Computed values

[r2SCAN] CuS (space group P42/mmc, #131): volume = 18 Å³/atom [experiment: CuS (P63/mmc): volume 16.97 Å³/atom (diffraction)]
[r2SCAN] Pt5Cd (space group C2/m): volume = 16 Å³/atom
[revM11] In2AlN3 (space group P3m1), -0.5% uniaxial strain along [0001]: calculated band gap = 6.8 eV
[PET-MAD-S 1.6 (machine-learned potential)] PbSi3Ge4 (space group R3m, #160), (0001) biaxial strain, ε = -1.5%: volume = 23 Å³/atom
[r2SCAN] Nb8Al (space group Fmmm, #69) (remark: without LO-TO splitting): highest zone-center phonon = 292 cm-1
[LDA] Sc3AlSi2 (space group Immm, #71): volume = 18 Å³/atom
[OFR2] Zr4CdGa (space group I422, #97), +1% [110] uniaxial strain: calculated band gap = 0.0 eV
[HSE06] SnSi5C6 (space group P3m1, #156), -2.4% biaxial strain in (0001), no Poisson relaxation: calculated smallest direct gap = 3.237 eV